Calculated properties

MACE-MPA-0+D3(BJ) (machine-learned potential) predicts that LaScTe3 [P3m1] (on the lattice of LaAlTe3) has an elastic constant C44 of 5.11 GPa and a Poisson's ratio (Hill average) of 0.422.

LDA+U gives Cs$_2$AuCuO$_4$ [Amm2] a volume of 21.3 Å³/atom.

DFT (PBEsol) predicts that Pb$_3$Ge$_2$Se$_5$ [R$\bar{3}$m] (at 1.5 GPa) has a change in volume of -2.442 %.

DFT (PBE) gives KYZn$_2$Sb$_2$ [Pmm2] (at 3 GPa) a lattice constant a of 4.225 Å, a lattice constant b of 4.465 Å, a lattice constant c of 7.817 Å, a density of 5.655 g/cm³, a mean distance to the nearest neighbour of 2.793 Å and a mean distance from the Zn site to its first shell of neighbours of 2.566 Å.

DFT (PBE) predicts that W$_2$Mo$_3$N$_5$ [P$\bar{6}$m2] (+0.8% uniaxial strain along [0001]) has a uniaxial stress, positive in tension of 4.319 GPa.

DFT (PBEsol) predicts that NbZrO$_4$ [P$\bar{4}$m2] (remark: without LO-TO splitting) has a highest zone-center phonon of 642 cm-1.

rigid-ion Morse (force field) predicts that Sn$_3$GeO$_8$ [R$\bar{3}$] has a volume of 10.5 Å³/atom.

DFT (PBEsol) predicts that Sc$_2$InAlN$_4$ [P4/mmm] has a computed band gap of 0.76 eV.

DFT (PBEsol) predicts that Ti3C2Al [P63/mmc] has a density of states within about 0.4 eV of the Fermi level of 0.323 states/eV per atom.

DFT (PBEsol) gives PdIr [R-3m] (-1.2% biaxial strain in the (0001) plane) a volume of 14.0 Å³/atom.

DFT (PBEsol) predicts that InSn [P6$_3$/mmc] (+1% biaxial strain in the (11-20) plane) (remark: without LO-TO splitting) has a highest zone-center phonon of 126 cm-1.

EAM (force field) predicts that FeCo$_7$ [P4/mmm] has a volume of 11.2 Å³/atom.

PET-OMat-S (machine-learned potential) predicts that TiW$_4$ [C2/m] has a volume of 16.1 Å³/atom.

DFT (PBE) gives Ga$_4$P$_3$Sb [Amm2] (+0.5% uniaxial strain along [100]) a computed band gap of 0.00 eV.

DFT-LDA predicts that SrMn2As2 [P-3m1] (-1% biaxial strain in the (0001) plane) (remark: not the ground state) has a density of states within about 0.2 eV of the Fermi level of 0.766 states/eV per atom, a spin polarisation near the Fermi level of 14.90 % and a largest spin moment on one atom of 2.057 μB. Experiment gives unstrained SrMn2As2 (trigonal CaAl2Si2-type, P-3m1) an ordered moment of 3.6 μB (for Mn, neutron diffraction).

DFT (PBE) predicts that GaYN$_2$ [P4/mmm] has a density of 6.024 g/cm³, a mean distance to the nearest neighbour of 2.330 Å, a lattice constant a of 3.323 Å, a lattice constant c of 4.660 Å and a mean distance from the Y site to its 6 nearest neighbours of 2.343 Å.